Simulation summary

Compound, Space group, Method, Atomic volume [Å³/atom], lab value
magnesium metagermanate, #33, r2SCAN, 9.2, "MgGeO3 (C2/c): volume = 10.88 Å³/atom (293 K, diffraction)"